First-principles data

Within PBE+D3(BJ), MoSSe (space group P-3m1) (uniaxial [0001] strain of +4.5%, laterally clamped) is found to have a low-frequency dielectric constant of 12.9.

Within GGA-PBEsol, HgAs2O6 (space group P-31m) (biaxial ε_∥ = +0.75%, (0001) plane) is found to have a low-frequency dielectric constant of 13.8.

Within GGA-PBE, rocksalt sodium bromide (space group Fm-3m) (uniaxial strain ε = +2% along [001]) is found to have a low-frequency dielectric constant of 7.4. As measured, unstrained NaBr (Fm-3m) has a static permittivity of 6.4.

MgSiO3 (space group R3c) (+3% uniaxial strain along [0001], other dimensions held) was studied in GGA-PBE, where its low-frequency dielectric constant equals 15.1. When unstrained MgSiO3 (phase not stated) is measured, the static permittivity is 6 (ceramic, at 1 MHz).

Within GGA-PBEsol, Ba2H3NO6 (space group P-62m) is found to have a low-frequency dielectric constant of 9.9.

Within LDA, NaYAsBr (space group R3m) (biaxial ε_∥ = +1%, (0001) plane) is found to have a low-frequency dielectric constant of 14.6.

ScCdInO4 (space group R3m) (at 5 GPa) was studied in GGA-PBEsol, where its low-frequency dielectric constant equals 12.4.

zincblende aluminum phosphide (space group F-43m) (uniaxial strain ε = +3% along [001]) was studied in GGA-PBEsol, where its low-frequency dielectric constant equals 10.6. In the lab, unstrained AlP (zincblende, F-43m) shows a static permittivity of 9.8 (298 K).